Formula & Symmetry & Case & Functional & Remark & Result & lab value \\
\hline
SnZnSeTe & Cm & Sb substituting for Se, 1 in 9 & DFT (LDA) & doubtful: it includes the strain energy of another functional's geometry & substitutional energy 1.3 eV & - \\
orthorhombic Hf₂B₃(100) surface & Cmcm & 6.9 Å thick layer & DFT-PBEsol & - & electron work function 4.6 eV & - \\
tetragonal Cu₈P & I4/mmm & - & DFT-r2SCAN & - & average DOS within approximately ±0.2 eV of the Fermi level 0.306 states/eV per atom & - \\
orthorhombic CoTiGeSi(100) surface & Pmn2₁ & 7.6 Å thick layer & DFT-PBEsol & - & electron work function 4.5 eV & - \\
monoclinic Rh₂MgCaGe₂ & C2/m & V_Mg (q = 0) center, 24-site supercell, all Δμ = 0 relative to the elemental phases & PET-MAD-S 1.6 (machine-learned potential) & - & ΔEf 1.6 eV & - \\
ZnV2O6 & C2 & - & DFT-PBEsol & - & atomic volume 13 A^3/atom & volume 11.07 Å³/atom (diffraction) \\
Sc2IrNi3 & R-3m & - & DFT (LDA) & - & average DOS within approximately ±0.4 eV of the Fermi level 0.844 states/eV per atom & - \\
orthorhombic Cu₄Co₂Al₃Ti & Amm2 & - & MACE-MPA-0 (machine-learned potential) & - & VRH shear modulus G 66.29 GPa; polycrystalline Young's modulus (Hill) 173.4 GPa; maximum phonon frequency at Γ (simulation cell) 331.1 cm-1; energy of mixing ΔE_mix (reference states: Ti₂CoCu₂ and Al₂CoCu₂, both in space group I4/mmm) -34.04 meV per atom; Voigt-Reuss-Hill Poisson ratio ν_VRH 0.308; longitudinal wave velocity of the polycrystalline aggregate 5.998 km/s & - \\
trigonal InSiO₃(112̄0) surface & P3̄1m & 4.8 Å thick layer & r²SCAN+D4 & - & IP 7.4 eV & - \\
orthorhombic PtSiS(100) surface & Pca2₁ & 8.6 Å thick layer & DFT-PBEsol & - & mean nearest-neighbour (NN) spacing 2.213 angstrom; film thickness (nucleus to nucleus) 7.159 angstrom; shortest interatomic distance d_min 2.147 angstrom & - \\
orthorhombic Al₂In₂PSbAs₂ & Cmm2 & - & DFT-PBEsol & - & empirical-model Hv 4.632 GPa; longitudinal wave velocity of the polycrystalline aggregate 4.698 km/s; polycrystalline transverse sound velocity 2.570 km/s; Debye temperature from elastic wave velocities 287.3 K & - \\
orthorhombic Pd₄Sr₃Sb₄ & Pmmm & Sb_Pd (q = 0) center (site 2 of 3), 33-site supercell, all Δμ = 0 relative to the elemental phases & DFT-r2SCAN & - & ΔEf 1.6 eV & - \\
zinc-blende boron phosphide & F4̄3m & Te_B center, on 1 of 27 sublattice sites & DFT-r2SCAN & - & substitutional energy 8.2 eV & - \\
tetragonal Al₃NiPtRh & P4mm & - & DFT-r2SCAN & - & computed band gap 0.0 eV & - \\
orthorhombic Hf₂Cu₂GeSiBiSb & I2₁2₁2₁ & - & LDA+SOC & doubtful: it includes the strain energy of another functional's geometry & energy of mixing ΔE_mix (reference states: Hf₂Cu₂GeSiSb₂ and Hf₂Cu₂GeSiBi₂, both in space group P4̄m2) 4.346 meV per atom & - \\
tetragonal Zr₃GeO₈ & I4̄2m & Mo_Ge center, on 1 of 4 sublattice sites & TASK & - & net spin magnetisation per cell 2.005 Bohr magnetons; highest spin moment of any atom 1.735 Bohr magnetons & - \\
Heusler GaNi₂V & - & - & MGGAC & - & average DOS within approximately ±0.4 eV of the Fermi level 0.800 states/eV per atom & - \\
tetragonal V₂BaP₂ & I4/mmm & C_P center, on 1 of 10 sublattice sites & DFT-PBEsol & - & substitutional energy 1.9 eV & - \\
monoclinic Al₄BaO₇ & C2/c & - & MACE-MPA-0 (machine-learned potential) & - & VRH shear modulus G 45.96 GPa; polycrystalline Young's modulus (Hill) 118.7 GPa; Voigt-Reuss-Hill Poisson ratio ν_VRH 0.291 & - \\
monoclinic MoNb₂HfC₄(010) surface & C2/m & 4.7 Å thick layer & DFT-PBEsol & - & electron work function 4.1 eV & - \\
orthorhombic Cu₅P₂(010) surface & Ibam & 11.1 Å thick layer & DFT-PBEsol & - & average DOS within approximately ±0.2 eV of the Fermi level 0.309 states/eV per atom & - \\
tetragonal Al₃FeSc₄(110) surface & P4/mmm & 11.3 Å thick layer & DFT (LDA) & - & electron work function 4.1 eV & - \\
HfTaGe & P4/nmm & (100) surface, 9.5 Å film & r²SCAN+SOC & - & electron work function 4.3 eV & - \\
tetragonal ZnMg₇O₈ & P4/mmm & V_O (q = 0) center (site 3 of 4), 32-atom simulation cell & PBEsol+D3(BJ) & - & computed width of the largest electronic gap close to EF 1.625 eV; computed energy gap between occupied and unoccupied states 1.625 eV & - \\
orthorhombic La₅Si₂Sb & Fmmm & Ge_Si center, on 1 of 8 sublattice sites & DFT (LDA) & - & average DOS within approximately ±0.4 eV of the Fermi level 1.129 states/eV per atom & - \\
tetragonal Mo₂YLaO₈ & I4̄m2 & - & DFT-r2SCAN & doubtful: the cell and its end members may not have kept one structure & energy of mixing ΔE_mix (reference states: LaMoO₄ and YMoO₄, both in space group I41/amd) 15.44 meV per atom & - \\
monoclinic Sn₃Ba₂O₈(110) surface & C2/m & 17.1 Å thick layer & DFT-PBEsol & - & electron affinity 3.0 eV & - \\
CoNiCu2 & R3m & neutral Cu-on-Ni antisite, 36-atom cell & DFT-PBEsol & - & average DOS within approximately ±0.4 eV of the Fermi level 0.865 states/eV per atom; spin polarization near EF -56.29 %; net spin magnetisation per cell 18.66 Bohr magnetons; highest spin moment of any atom 1.643 Bohr magnetons & - \\
orthorhombic In₃AuSr & Fmm2 & - & PET-OMAD-S (machine-learned potential) & - & atomic volume 26 A^3/atom & - \\
rhombohedral SnSc₂SrO₆ & R3 & - & DFT-PBEsol & - & atomic volume 13 A^3/atom & - \\
tetragonal Na₂FrSbS₄ & I4̄2m & - & DFT-PBEsol & without LO-TO splitting & highest optical phonon frequency at Γ 366 cm-1 & - \\
monoclinic strontium molybdate(001) surface & P2₁/c & 3.5 Å thick layer & r²SCAN+rVV10 & - & electron affinity 2.7 eV & - \\